First-principles data

We ran HSE06+D3(BJ) on rhombohedral ZnAs2Te [R3m] and found that its electron effective mass is 0.31 m_e.

We ran PET-OMat-S (machine-learned potential) on tetragonal Re5Ni intermetallic [P4/mmm] and found that its lowest optical phonon at the zone centre (negative if imaginary) is 74.60 cm⁻¹.

We ran PBEsol on cubic CuNi3S4 (copper nickel sulfide) [P-43m] and found that its lowest optical phonon at the zone centre (negative if imaginary) is 109.0 cm⁻¹.

When monoclinic Si5Te6 [C2/m] is calculated with r2SCAN-L, the density of states within about 0.4 eV of the Fermi level is 0.411 states/eV per atom.

When monoclinic K2NiPbO4 (potassium nickel lead oxide) [P2/m] (spin polarization neglected) is calculated with HSE06 (remark: doubtful: it includes the strain energy of another functional's geometry), the energy relative to the ferromagnetic start is 1941 meV per Ni atom.

We ran PBEsol on monoclinic Pd3Pt3Si8 (palladium platinum silicide) [P2/m] and found that its volume is 16 Å³/atom.

When trigonal La3Sb2Te [P-3m1] is calculated with PBEsol, the bulk modulus is 59 GPa.

We ran PBEsol on orthorhombic Cd2La3YO8 (cadmium lanthanum yttrium oxide) [Amm2] (lattice parameters set to Mg2La3YO8 values) and found that its mean distance to the nearest neighbour is 2.045 Å and its mean distance from the Cd site to its 6 nearest neighbours is 2.130 Å.

When trigonal Ba2In6Cd intermetallic [P-3m1] is calculated with MACE-MPA-0 (machine-learned potential), the lowest optical phonon at the zone centre (negative if imaginary) is 34.65 cm⁻¹.

When cubic Ti3NbN (titanium niobium nitride) [Pm-3m] is calculated with MS0, the density of states within about 0.2 eV of the Fermi level is 0.552 states/eV per atom.

We ran HSE06 on cubic hafnium oxide [Fm-3m] (lattice parameters set to AmO2 values) and found that its computed smallest direct gap is 4.850 eV. In experiments on unstrained HfO2 (monoclinic, P21/c), the smallest direct gap is 5.61 eV (powder, 300 K, diffuse reflectance).

We ran r2SCAN on tetragonal MoFeIr2 intermetallic [P4/mmm] (+1.2% axial strain in the [001] direction) and found that its lattice constant a is 3.768 Å, its lattice constant c is 3.819 Å, its density is 16.42 g/cm³, its mean distance to the nearest neighbour is 2.664 Å, its shortest distance from Mo to its first shell of neighbours is 2.664 Å and its longest distance from Mo to its first shell of neighbours is 2.682 Å.

We ran PBEsol on CaAt2 [P-3m1] (+1% biaxial strain in the (0001) plane) and found that its electron effective mass is 0.20 m_e.

We ran PET-OMat-S (machine-learned potential) on rhombohedral AlFeO3 (aluminum iron oxide) [R-3c] and found that its volume is 11 Å³/atom. Measurements on AlFeO3 (Pna21) find a volume of 9.82 Å³/atom (30 K, diffraction).

We ran PBEsol+D3(BJ) on monoclinic C14H10 [P21] (P = 3 GPa) and found that its computed band gap is 2.6 eV.

We ran PBEsol+D3 on CdZnGeSe4 [I-4] (-3% biaxial strain in the (001) plane) and found that its electron effective mass is 0.12 m_e.